Computed values

| Formula | Space group | Case | Theory | Volume [Å³/atom] | expt. |
|---|---|---|---|---|---|
| KHBr₂ | No. 140 | - | DFT (PBEsol) | 27.1 | - |
| LuNiPb | P63mc | at 8 GPa | PET-OMat-S (machine-learned potential) | 19.1 | - |
| CoRh₃Bi₄P₄ | No. 1 | - | DFT (r2SCAN) | 19.2 | - |
| Hf₄CO | No. 74 | - | DFT (PBEsol) | 15.4 | - |
| PbSnO₃ | No. 140 | -0.75% (001) biaxial strain | rMS-RPBEl | 13.7 | unstrained PbSnO3 (Fd-3m): volume 15.39 Å³/atom (diffraction) |
| MgSn₃ | No. 221 | - | hybrid DFT (HSE06) | 25.4 | - |
| Hf2Zr3N4 | P-3m1 | +1.5% biaxial strain in the (0001) plane | SevenNet-l3i5 (machine-learned potential) | 13.6 | - |
| Sr₂Au₂PAs | No. 187 | +2.4% axial strain in the [112̄0] direction | rSCAN | 24.4 | - |
| LiScPdGe | P-43m | - | DFT (r2SCAN) | 16.3 | - |
| Mo3WSe8 | Pm | - | r2SCAN+D3(BJ) | 20.5 | - |
| Co2WSi3 | P-4m2 | - | hybrid DFT (HSE06) | 13.2 | - |
| BaBF₅ | No. 31 | +1% (001) biaxial strain | DFT (PBEsol) | 13.7 | - |